formula  space group  measured  functional  remark  largest local magnetic moment (spin contribution) [μB]
potassium manganese fluoride  P2_1/m, no. 11  KMnF3 (Pnma): ordered moment 4.8 μB (for Mn, give or take 0.2, at 10 K, by neutron diffraction, on a powder)  GGA-PBEsol  not the ground state  4.349